Calculated properties

Within DFT (LDA), the rhombohedral Y3Pd2(21-31) surface [R-3] is found to have a surface energy of 1.21 J/m².
rhombohedral NaBS2 [R-3c] was studied in G0W0@r2SCAN, before the exciton, where its computed band gap by G0W0, before the exciton equals 4.35 eV.
monoclinic NaTl3Te2 [C2/m] was studied in AMSET without the carriers' screening of phonons (r2SCAN's bands fitted to HSE06's, with spin-orbit coupling), where its share of polar phonons in the pure crystal's scattering of holes at 600 K equals 90 %, its ratio of the best axis's peak power factor with holes at 600 K by AMSET to the worst axis's at that doping equals 2.9, its peak power factor with holes at 600 K by AMSET along the best axis equals 8.2 μW/(cm K²), its conductivity with 10¹⁹ holes per cm³ at 600 K by AMSET equals 27 S/cm and its mobility with 10¹⁹ holes per cm³ at 600 K by AMSET equals 17 cm²/(V s).
tetragonal Ba3Hf2O7 [I4/mmm] (temperature: 900, bands: hse06, doping: 19) was studied in r2SCAN's bands fitted to HSE06's (with spin-orbit coupling), where its band gap of the bands used, in HSE06 with spin-orbit coupling, negative for an overlap equals 5.17 eV.
Within Boltzmann equation in PET-MAD, on a structure that the potential relaxed and DFT didn't, monoclinic CuHg2InSe4 [Cm] (temperature: 300) is found to have a share of the lattice thermal conductivity that is tunnelling between modes at 300 K by the Boltzmann equation in a learned potential of 15.57 %, a share of the heat-carrying phonons' scattering that is by four-phonon collisions at 300 K by the Boltzmann equation in a learned potential of 28.4 %, a free path beyond which half of the heat is carried at 300 K by the Boltzmann equation in a learned potential of 6.0 nm, a lattice thermal conductivity along a at 300 K by the Boltzmann equation in a learned potential of 0.51 W/(m K), a lattice thermal conductivity along b at 300 K by the Boltzmann equation in a learned potential of 0.79 W/(m K) and a lattice thermal conductivity along c at 300 K by the Boltzmann equation in a learned potential of 0.61 W/(m K).
Within DFT (r2SCAN), cubic Sc3GaO [Pm-3m] is found to have a phonon-limited resistivity at 300 K along the best direction in r2SCAN, with any correction for spin-orbit coupling of 32.45 μΩ cm.
cubic ZnS [F-43m] (temperature: 300, grain: 20) was studied in Boltzmann equation in PET-MAD, on a structure that the potential relaxed and DFT didn't, where its share of the lattice thermal conductivity that is tunnelling between modes at 300 K by the Boltzmann equation in a learned potential equals 1.17 %, its share of the heat-carrying phonons' scattering that is by four-phonon collisions at 300 K by the Boltzmann equation in a learned potential equals 21.8 %, its free path beyond which half of the heat is carried at 300 K by the Boltzmann equation in a learned potential equals 434.6 nm, its lattice thermal conductivity along a at 300 K by the Boltzmann equation in a learned potential equals 45.56 W/(m K), its lattice thermal conductivity along b at 300 K by the Boltzmann equation in a learned potential equals 45.56 W/(m K) and its lattice thermal conductivity along c at 300 K by the Boltzmann equation in a learned potential equals 45.56 W/(m K). In the lab, it shows a thermal conductivity of 27 W/(m K) (300 K) and a thermal conductivity of 27 W/(m K) (m-ZnS grade).
triclinic Ca2V2O7 [P-1] was studied in DFT (r2SCAN), where its holes' least distance to the next band, among the states near their edge equals 0.07 eV, its hole mass in the lightest direction equals 5.43 mₑ, its hole mass in the heaviest direction equals 12.74 mₑ, its distance from the holes' edge to the other spin's equals 0.00 eV and its holes' distance to the next band at their edge equals 0.21 eV.
Within the Bethe-Salpeter equation for an X-ray absorption spectrum (on r2SCAN's bands), rhombohedral BiScO3 [R3c] is found to have a cross-section at the first peak of the O K edge by the Bethe-Salpeter equation of 2.76 Mb.
hexagonal Hf3GeN2 [P6_3/mmc] was studied in DFT (r2SCAN), where its density equals 12.66 g/cm³, its energy above competing phases equals 97 meV/atom, its cohesive energy equals 6.84 eV/atom and its states at Fermi level equals 0.28 per eV per atom.
Within DFT (r2SCAN), trigonal SrAl2Ge2 [P-3m1] is found to have a root-mean-square Fermi velocity of 3.36 10⁵ m/s, a plasma frequency along a of 0.93 eV, a plasma frequency along b of 0.93 eV and a plasma frequency along c of 0.48 eV.
the cubic NbFe3Ni12(211) surface [Im-3m] was studied in DFT (r2SCAN), where its surface energy equals 2.60 J/m².
Within DFT (r2SCAN), orthorhombic Y12Cu5Sn [Immm] is found to have a net moment of 0.00 μB per atom.
trigonal Co2Si3 [P-3m1] was studied in DFT (r2SCAN), where its energy of formation equals -0.37 eV per atom.
BaZr2O5 [Cmcm] was studied in TASK, where its computed excess of the least direct gap over the band gap in TASK equals 0.00 eV.
monoclinic Ga2Se3 was studied in PBEsol, with HSE06's band energies, where its acoustic phonons' share of the electrons' resistance, to the nearest 5% equals 0.00 %, its momentum relaxation time of electrons equals 51 fs, its electron mobility from full matrix elements, along the best axis equals 530 cm²/(V s), its size of the Seebeck coefficient with 10¹⁸ electrons per cm³, by that model equals 250 μV/K, its electrons' density-of-states mass on HSE06's bands equals 0.18 mₑ and its acoustic phonons' share of the holes' resistance, to the nearest 5% equals 5 %.
Within strained cells' levels (r2SCAN, without spin-orbit coupling), orthorhombic MgHg2Te3 [Imm2] (temperature: 600, bands: hse06, carriers: electrons, doping: 19) is found to have an electrons' deformation potential of 4.8 eV.
the monoclinic Pd5Si(023) surface [C2/m] was studied in DFT (r2SCAN), where its work function equals 4.95 eV.
Within DFT (r2SCAN), orthorhombic NaZn2Al4 [Cmmm] is found to have a redness a* less yellowness b* of 2.6.
Within DFT (r2SCAN), monoclinic CrV2Te4 [Cm] is found to have a net moment of 1.15 μB per atom.
Sn2O3 [R-3] was studied in PBEsol, with the gap widened to HSE06's, where its electronic permittivity with the gap widened to HSE06's equals 4.4 and its static permittivity with the gap widened to HSE06's equals 10.1.
Within DFT (r2SCAN), the spinel MgIn2S4(310) surface is found to have a surface energy of 0.58 J/m².
the orthorhombic Rb2TiTeS2(100) surface [Cmcm] was studied in r2SCAN+rVV10, where its surface energy equals 0.32 J/m².
orthorhombic Y3AlO6 [Cmc2_1] was studied in derived from AMSET without the carriers' screening of phonons (r2SCAN's bands fitted to HSE06's, with spin-orbit coupling), and from the phonons' Boltzmann equation (r2SCAN), where its peak figure of merit with electrons at 900 K for the lattice scaled from 300 K equals 0.0549.
cubic FeAl2O4 [Fd-3m] was studied in DFT (r2SCAN), where its volume equals 9.6 Å³ per atom. In the lab, FeAl2O4 (Fd-3m) shows a volume of 9.69 Å³/atom (diffraction).
rhombohedral La2N [R-3m] (wavelength: 633, thickness: 10) was studied in r2SCAN, for the best-conducting or the mean polarisation (remark: above a zero of ε1 at 2.80 eV that is too damped to count), where its energy of the lowest plasmon for the best-conducting or the mean polarisation equals 11.62 eV.
Within r2SCAN+rVV10, Hg2Ge2As3P [C2] is found to have a bulk modulus of 67 GPa.
Ba3Ir [P63/mcm] was studied in DFT (r2SCAN), where its net moment equals 0.00 μB per atom.
tetragonal Cu2SBr [I-42d] was studied in hybrid DFT (HSE06), where its energy of formation equals -0.31 eV per atom.
Within r2SCAN with the coupling to phonons, tetragonal Ru4Rh5 [I4/mmm] is found to have a Sommerfeld coefficient γ in r2SCAN, with any correction for spin-orbit coupling of 28.68 mJ/(mol K²).
Within DFT (r2SCAN), Rb2CdO2 [Pbcn] is found to have a lattice thermal conductivity in its best direction at 300 K by the Boltzmann equation in r2SCAN of 1.59 W/(m K).
tetragonal Mn3O2F4 [P4_2/mnm] was studied in DFT (r2SCAN), where its shear modulus equals 41 GPa and its Young's modulus equals 108 GPa.